formula & space group & system & observed & functional & calculated VBM–CBM gap [eV] \\
\hline
ScInN2 & R3m & - & - & r²SCAN & 1.67 \\
delafossite AgInO2 & R-3m & at 16 GPa & AgInO2 (3-layer polytype, R-3m) at ambient pressure: band gap = 2.05 eV (powder, diffuse reflectance) & PBEsol & 0.46 \\
Nb2ZrC & P6_3/mmc & - & - & PBEsol & 0.00 \\
zinc-blende ZnS & F-43m & at 3 GPa & ZnS (zincblende, F-43m) at ambient pressure: band gap = 3.7 eV (300 K) & AM05 & 2.32 \\
rock-salt SrS & - & +2.4% uniaxial strain along [111], other dimensions held & unstrained SrS (Fm-3m): band gap = 4.1 eV & LDA & 2.16 \\
NaNbN2 & R-3m & - & - & PW91+SOC & 1.02 \\
LiNbO2 & P63/mmc & +1.5% biaxial strain in the (0001) plane, other dimensions held & - & HSE06@PBE & 2.33 \\
rock-salt MgS & Fm-3m & - & - & PBE & 2.69 \\
TaHf2N3 & P-6m2 & on the lattice of TaNb2N3 & - & r²SCAN & 0.00 \\
zinc-blende BeSe & - & - & band gap = 4.2 eV & AM05+U & 2.54 \\
InBNSb & R3m & - & - & PBEsol & 0.00 \\
ceria (CeO2) & Fm-3m & +2% uniaxial strain along [111], other dimensions held & unstrained CeO2 (Fm-3m): band gap = 3.2 eV (approximate value) & HSE06 & 3.51 \\
PtS & P42/mmc & -2% biaxial strain in the (001) plane & unstrained PtS (P42/mmc): optical gap = 0.8 eV (298 K) & HSE06 & 1.50 \\
beta-Li3Sb & - & -1% uniaxial strain along [111] & unstrained Li3Sb (β, Fm-3m): band gap = 1.25 eV & HSE06@PBE & 1.18 \\
GaBAs2 & R3m & -1.5% biaxial strain in the (0001) plane & - & r²SCAN & 0.47 \\
V3NbN4 & P4/mmm & - & - & PBE & 0.00 \\